| Crystal | Space group | System | Method | Remark | Result | experimental value |
|---|---|---|---|---|---|---|
| Ag1 F6 K1 Zr1 | P312 | - | DD-RSH-CAM | - | computed maximum bandgap in the neighbourhood of the Fermi energy 9.948 eV; computed electronic gap between occupied and empty levels 9.948 eV | - |
| Ge4 Se1 Te3 | Cm | As substituting for Te (site 2 of 2), 1 of 9 replaced | HSE06 | - | computed maximum bandgap in the neighbourhood of the Fermi energy 0.380 eV; computed electronic gap between occupied and empty levels 0.000 eV | - |
| Sc2 Se3 | C2/c | neutral interstitial Se, supercell size: 30 atoms | r²SCAN | - | computed maximum bandgap in the neighbourhood of the Fermi energy 0.976 eV; computed electronic gap between occupied and empty levels 0.976 eV | undoped Sc2 Se3 (Fddd): band gap 2.13 eV |
| K2 Na2 S1 Se1 | P4mm | neutral Se-on-S antisite defect, supercell size: 48 atoms | DD-r²SCANH | - | computed maximum bandgap in the neighbourhood of the Fermi energy 4.423 eV; computed electronic gap between occupied and empty levels 4.423 eV | - |
| wurtzstannite Cu₂ZnSnS₄ | - | Ga substituting for Sn, 1 of 4 replaced | HSE06 | doubtful | computed maximum bandgap in the neighbourhood of the Fermi energy 1.325 eV | - |
| Ca2 Sr1 Te3 | P3̄m1 | - | HSE06 | - | computed maximum bandgap in the neighbourhood of the Fermi energy 2.354 eV; computed electronic gap between occupied and empty levels 2.354 eV | - |
| Bi1 Mg6 O30 Ti11 | P1 | - | optB86b-vdW | doubtful | computed maximum bandgap in the neighbourhood of the Fermi energy 1.237 eV | - |
| Mg1 O6 Sn3 Zn2 | Cm | neutral Mg-on-Zn antisite defect (site 1 of 2), supercell size: 24 atoms | DD-RSH-CAM | - | computed maximum bandgap in the neighbourhood of the Fermi energy 4.002 eV; computed electronic gap between occupied and empty levels 4.002 eV | - |
| zircon-type LaVO₄ | - | - | PBEsol+U | - | computed maximum bandgap in the neighbourhood of the Fermi energy 3.195 eV; computed electronic gap between occupied and empty levels 3.195 eV | LaVO4 (monoclinic monazite, P21/c): band gap 3.5 eV (powder) |
| α-CaB₂H₈ | Fddd | neutral missing H atom (site 1 of 2), supercell size: 44 atoms | evGW@r²SCAN | doubtful | computed maximum bandgap in the neighbourhood of the Fermi energy 5.149 eV | - |
| Pb3 S2 Se1 | Cm | P substituting for Se (site 2 of 2), 1 of 6 replaced | HSE06 | - | computed maximum bandgap in the neighbourhood of the Fermi energy 0.690 eV; computed electronic gap between occupied and empty levels 0.000 eV | - |
| Hf3TiO8 | P-43m | - | DD-RSH-CAM | - | computed maximum bandgap in the neighbourhood of the Fermi energy 6.420 eV; computed electronic gap between occupied and empty levels 6.420 eV | - |
| Pb1 S1 | P2₁/m | - | HSE06 | - | computed maximum bandgap in the neighbourhood of the Fermi energy 1.399 eV; computed electronic gap between occupied and empty levels 1.399 eV | Pb1 S1 (NaCl type, Fm-3m): band gap 0.42 eV |
| Cd3 Mg2 Se2 Te3 | Imm2 | neutral missing Cd atom (site 1 of 3), supercell size: 30 atoms | HSE06 | - | computed maximum bandgap in the neighbourhood of the Fermi energy 1.292 eV; computed electronic gap between occupied and empty levels 0.000 eV; total magnetization of the cell 2 μB; largest local magnetic moment (spin contribution) 0.354 μB | - |
| Y3Sc2AlN6 | C2/m | neutral Sc-on-Y antisite (site 2 of 2), 36-atom cell | HSE06 | - | computed maximum bandgap in the neighbourhood of the Fermi energy 1.256 eV; computed electronic gap between occupied and empty levels 1.256 eV | - |
| LiNbO3-type ZnTiO₃ | R3c | Zr substituting for Ti, 1 of 8 replaced | DSH | - | computed maximum bandgap in the neighbourhood of the Fermi energy 5.683 eV; computed electronic gap between occupied and empty levels 5.683 eV | undoped ZnTiO3 (R-3): band gap 3.1 eV |
| O2 Se1 | Pmc2₁ | - | QSGW | - | computed maximum bandgap in the neighbourhood of the Fermi energy 6.221 eV; computed electronic gap between occupied and empty levels 6.221 eV | - |
| Mg1 O2 Zn1 | Cmmm | neutral Zn-on-Mg antisite defect (site 2 of 2), supercell size: 24 atoms | LC-ωPBE | - | computed maximum bandgap in the neighbourhood of the Fermi energy 8.882 eV; computed electronic gap between occupied and empty levels 8.882 eV | Mg0.5Zn0.5O (alloy): band gap 4.5 eV (film) |
| SrGa2B2O7 | Cmcm | neutral Ga vacancy, 48-atom cell | HSE06 | - | computed maximum bandgap in the neighbourhood of the Fermi energy 2.928 eV; computed electronic gap between occupied and empty levels 1.400 eV; total magnetization of the cell 3 μB; largest local magnetic moment (spin contribution) 0.823 μB | - |
| Cd5 Hg1 S1 Se5 | R3 | Li substituting for Cd (site 2 of 3), 1 of 10 replaced | r²SCAN | - | computed maximum bandgap in the neighbourhood of the Fermi energy 1.047 eV; computed electronic gap between occupied and empty levels 0.000 eV | - |
| Cs3 Mn1 O3 | P1 | Ba substituting for Cs (5-fold site), 1 of 12 replaced | HISS | - | computed maximum bandgap in the neighbourhood of the Fermi energy 2.385 eV; computed electronic gap between occupied and empty levels 1.087 eV; total magnetization of the cell 1 μB; largest local magnetic moment (spin contribution) 3.369 μB | - |
| alpha-rhombohedral B | - | substitutional S dopant (7-fold site), doped with 2.08% sulfur | HSE06 | - | computed maximum bandgap in the neighbourhood of the Fermi energy 1.594 eV; computed electronic gap between occupied and empty levels 0.000 eV | undoped B (phase not stated): band gap 1.5 eV (0 K) |
| S3 Te1 Zn4 | R3m | - | HSE06 | - | computed maximum bandgap in the neighbourhood of the Fermi energy 1.103 eV; computed electronic gap between occupied and empty levels 1.103 eV | - |
| Ag2 I4 Zn1 | Pmn2₁ | Hg substituting for Zn, 1 of 4 replaced | HSE12 | - | computed maximum bandgap in the neighbourhood of the Fermi energy 3.215 eV; computed electronic gap between occupied and empty levels 3.215 eV | - |
| Mg2 S7 Zn5 | R3m | - | M06-2X | - | computed maximum bandgap in the neighbourhood of the Fermi energy 6.155 eV; computed electronic gap between occupied and empty levels 6.155 eV | - |
| Pb4 S5 Se2 Sn3 | Cm | - | HSE06 | - | computed maximum bandgap in the neighbourhood of the Fermi energy 0.269 eV; computed electronic gap between occupied and empty levels 0.269 eV | - |
| Al1 O4 W1 | C2/m | Bi substituting for Al, 1 of 8 replaced | HSE12s | - | computed maximum bandgap in the neighbourhood of the Fermi energy 1.665 eV; computed electronic gap between occupied and empty levels 1.665 eV | - |
| Hf2ZrS4Se2 | P3m1 | - | GW (G0W0@HSE06) | - | computed maximum bandgap in the neighbourhood of the Fermi energy 1.479 eV; computed electronic gap between occupied and empty levels 1.479 eV | - |
| Cd1 S3 Zn2 | P6₃mc | - | HSE06 | - | computed maximum bandgap in the neighbourhood of the Fermi energy 2.674 eV; computed electronic gap between occupied and empty levels 2.674 eV | - |
| Br6 Se1 Tl2 | I4/m | neutral missing Tl atom, supercell size: 36 atoms | WC | - | computed maximum bandgap in the neighbourhood of the Fermi energy 1.573 eV; computed electronic gap between occupied and empty levels 0.000 eV | - |
| Cl5 Fe1 Tl3 | Fmmm | - | LDA | - | computed maximum bandgap in the neighbourhood of the Fermi energy 1.273 eV; computed electronic gap between occupied and empty levels 0.000 eV | - |
| Mg2C | Fm-3m | Ir substituting for Mg, 1 in 32 | PBEsol | - | computed maximum bandgap in the neighbourhood of the Fermi energy 0.449 eV; computed electronic gap between occupied and empty levels 0.000 eV | - |